Task: estimate the PBE result for Cd2RuSc (space group Fm-3m, #225).
Answer: mean atomic volume 19 Å^3/atom

Task: estimate the PET-MAD-S 1.6 (machine-learned potential) result for InBP2 (space group R3m) (-1.2% biaxial strain in the (0001) plane).
Answer: mean atomic volume 18 Å^3/atom

Task: estimate the GFN1-xTB (tight binding) result for Al5PAs3Sb (space group Imm2) (-1.2% biaxial strain in the (001) plane).
Answer: mean atomic volume 22 Å^3/atom

Q: What does MACE-MPA-0 (machine-learned potential) give for SiSn (space group Imm2, #44)?
A: The mean atomic volume is 29 Å^3/atom.

Task: estimate the rigid-ion Morse (force field) result for MgZn2O3 (space group P3m1) (-1.2% biaxial strain in the (0001) plane).
Answer: mean atomic volume 12 Å^3/atom

Q: What does PBEsol give for B1 PbS?
A: The mean atomic volume is 26 Å^3/atom.
Measurements on it find a volume of 26.15 Å³/atom (diffraction).

Q: What does PBEsol give for Hf3TiO8 (space group I-42m)?
A: The mean atomic volume is 11 Å^3/atom.

Task: estimate the PBE+D4 result for rock-salt LiBr (P = 1.5 GPa).
Answer: mean atomic volume 19 Å^3/atom
In experiments on LiBr (Fm-3m) at ambient pressure, the volume is 20.81 Å³/atom (diffraction).